Simulation summary

Task: estimate the r²SCAN result for VPbO3 (P21/m) (spins ferromagnetic).
Answer: maximum local spin moment 0.794 μB

Task: estimate the HSE result for Fe2YBaO5 (P4/mmm).
Answer: maximum local spin moment 3.994 μB

Q: What does OFR2 give for Pd2CrTe4 (C2/m) (spins parallel)?
A: The maximum local spin moment is 2.842 μB.

Experimentally, RuLuBa2O6 (Fm-3m) has an ordered moment of 2.06 μB (powder, for Ru, neutron diffraction).
Task: estimate the r²SCAN result for double perovskite RuLuBa2O6 (started as P-1) (remark: not the ground state).
Answer: maximum local spin moment 2.037 μB and energy relative to the Fm-3m phase -0.02 meV/atom

Q: What does r²SCAN give for NaGdS2 (R-3m)?
A: The maximum local spin moment is 6.767 μB.

Q: What does r²SCAN give for H4MnSb3NS6 (R3)?
A: The maximum local spin moment is 4.473 μB.

Task: estimate the PBEsol+SOC result for PtPdMnO6 (P-31c) (spins ferromagnetic).
Answer: maximum local spin moment 2.750 μB and max. abs. orbital moment on a single atom 0.021 μB

Task: estimate the HISS result for SnMn3Sc8N2 (Amm2).
Answer: maximum local spin moment 4.497 μB